As measured, unstrained Si (Ia-3) has a volume of 18.26 Å³/atom (diffraction). DFT-r2SCAN gives cubic elemental silicon (Si) [Ia-3] (biaxially strained by -3% in the (001) plane) a cell volume per atom of 17.5 Å3/atom.

DFT (LDA) predicts that monoclinic MoOBr2I2 [C2/m] (biaxially strained by -0.75% in the (001) plane) has a cell volume per atom of 25.5 Å3/atom.

PET-OMAD-S (machine-learned potential) gives monoclinic Sr2Ca2Mg2P2BiSb [Cm] a cell volume per atom of 28.0 Å3/atom.

DFT-PBEsol gives trigonal Nb2CuCS2 [P3m1] (at a pressure of 5 GPa) a cell volume per atom of 13.9 Å3/atom.

PET-OMAD-S+D3(BJ) (machine-learned potential) gives rhombohedral GePTe3 [R-3] (biaxially strained by -3% in the (0001) plane) a cell volume per atom of 24.6 Å3/atom.

PET-OMat-S (machine-learned potential) gives Ga2AlAsSb2 [I-4m2] a cell volume per atom of 22.3 Å3/atom.

PET-MAD-S 1.6 (machine-learned potential) predicts that trigonal Nb3Mo3Al2C4 [P3m1] has a cell volume per atom of 13.0 Å3/atom.

DFT-r2SCAN predicts that trigonal ordered Ga0.75Al0.25As0.25Sb0.75 [P3m1] (uniaxial strain ε = -2% along [11-20]) has a cell volume per atom of 27.2 Å3/atom.